Cu4MnTe4 (I-42m) was studied in DFT (PBEsol), where its lattice parameter along the a axis equals 5.834 Å and its cell parameter along the c axis equals 11.82 Å.
a (100)-oriented Ti4VIr3 surface (I4/mmm) (8.7 Å film) was studied in DFT (PBEsol), where its vacuum work function equals 4.53 eV.
A neutral tantalum-site vacancy (V_Ta) in LiSr3TaO6 (R-3c) (44-atom cell, from the pure elements) was studied in DFT (PBEsol), where its ΔE_f equals 16.91 eV.
The (110) surface of Y2IrNi (Amm2) (8.4 Å film) was studied in HSE12 (remark: doubtful: it includes the strain energy of another functional's geometry), where its surface energy σ equals 1.20 J/m².
Within r2SCAN+D3(BJ), Hf3ZrN (Pm-3m) is found to have an average volume per atom of 18.1 A^3/atom.
Within r2SCAN+rVV10, zirconium replacing niobium (Zr_Nb) in Nb3S4 (P6_3/m) (1 in 12) is found to have a DOS within ~0.4 eV of E_F of 0.335 states/eV per atom.
Cadmium replacing niobium (Cd_Nb) in fergusonite yttrium niobate (C2/c) (1 in 4) was studied in r2SCAN meta-GGA, where its calculated largest E_g near the Fermi energy equals 2.735 eV and its calculated HOMO-LUMO gap equals 0.364 eV. Experiment gives undoped YNbO4 (monoclinic fergusonite, C2/c) a band gap of 4.55 eV (powder, UV-vis diffuse reflectance).
Within AM05, cadmium replacing gold (Cd_Au) in AuCu2SbS4 (I-42m) (1 in 4) (remark: doubtful: it includes the strain energy of another functional's geometry) is found to have a substitution energy E_sub of -1.38 eV.
Within HSE06 hybrid DFT, a (10-10)-oriented Sc3Pd2Zn3 surface (P-62m) (11.9 Å film) (remark: doubtful: it includes the strain energy of another functional's geometry) is found to have a surface energy σ of 1.60 J/m².
Within HSE06 hybrid DFT, rutile vanadium dioxide is found to have a maximum site-projected spin moment of 0.892 μB.
Within DFT (PBEsol), a neutral oxygen-site vacancy (V_O) (site 1 of 3) in CaRuPb2O6 (P2_1/c) (40-atom cell) is found to have a DOS within ~0.4 eV of E_F of 0.397 states/eV per atom, an electron spin polarization in an energy window around E_F of 6.87 %, a total spin moment per cell of 7.594 μB and a maximum site-projected spin moment of 1.109 μB.
Within MACE-MPA-0 (machine-learned potential), neutral antimony on the hafnium site (Sb_Hf) in La3HfSb5 (P6_3/mcm) (36-atom cell, from the pure elements) is found to have a ΔE_f of 2.51 eV.
a (010)-oriented RuSeTe surface (P2_1/c) (12.3 Å film) was studied in r2SCAN meta-GGA, where its ionization potential (IP) equals 4.89 eV.
GaAl4As4Sb (C2) was studied in r2SCAN meta-GGA, where its reciprocal of the direction-averaged inverse hole effective mass equals 0.247 mₑ.
Zr substituting for Ta in TaNbNi2Al4 (Cm) (1 in 4) was studied in r2SCAN meta-GGA, where its lattice parameter along the a axis equals 9.000 Å, its b-axis length equals 3.744 Å, its cell parameter along the c axis equals 7.809 Å, its mean distance between the dopant and its 12 nearest neighbours equals 2.873 Å and its change in cell volume per atom equals 1.512 %.
Within DFT (PBEsol), Sn substituting for Zr (8-fold site) in Zr3GeO8 (I-42m) (1 in 12) is found to have a calculated largest E_g near the Fermi energy of 3.219 eV and a calculated HOMO-LUMO gap of 3.219 eV.